Simulation summary

crystal, symmetry, system, method, result, measured
Ca2CuO3, Immm, -, r²SCAN, lattice parameter along the a axis 3.248 angstrom; unit-cell parameter b 3.784 angstrom; length of lattice vector c 12.10 angstrom; density ρ 4.281 g/cm3; ⟨d_NN⟩ 2.046 angstrom; minimum first-shell distance around O 1.892 angstrom, "a = 3.259, b = 3.779, c = 12.239 Å (diffraction, on the paper's own axes), density = 4.28 g/cm³ (single crystal, directly measured density)"
WGeSi, P-62m, -, HSE06, lowest optical phonon frequency at Γ (imaginary shown as negative) 17.72 cm⁻¹, -
HfIn2Al, I-4m2, -, r²SCAN+SOC, volume per atom 20 A^3/atom, -
CuV2O6, P-1, uniaxial strain ε = -0.5% along [001], WC, computed band-gap energy 0.6 eV, -
Hf3TaC4, Pmmm, -, HSE06, computed band-gap energy 0.0 eV, -
Hf2ZrGa3, Cmmm, +0.75% biaxial strain in the (001) plane, PBEsol, lowest optical phonon frequency at Γ (imaginary shown as negative) 107.0 cm⁻¹, -
YNiAuZn, R3m, -, HISS, C13 64.90 GPa; C33 114.1 GPa; C44 31.72 GPa; Poisson's ratio ν_H in the Hill approximation 0.341; longitudinal sound speed in the polycrystalline material 3.841 km s⁻¹; isotropic aggregate V_S 1.885 km s⁻¹, -
SrCa5Se6, C2/m, -, PBEsol, average electronic part of the relative permittivity 5.766; zero-frequency electronic refractive index (directional average) 2.401, -
TaRu5, Cmmm, -, HSE12s, elastic Debye temperature θ_D 473.8 K, -
TaRuCoZn, F-43m, -, SevenNet-l3i5 (machine-learned potential), volume per atom 14 A^3/atom, -
CaAg4P2, Cmmm, at 2.5 GPa, HSE06, lowest optical phonon frequency at Γ (imaginary shown as negative) 73.61 cm⁻¹, -
Li2SnSTe2, P3m1, -, PBEsol, lowest optical phonon frequency at Γ (imaginary shown as negative) 46.13 cm⁻¹, -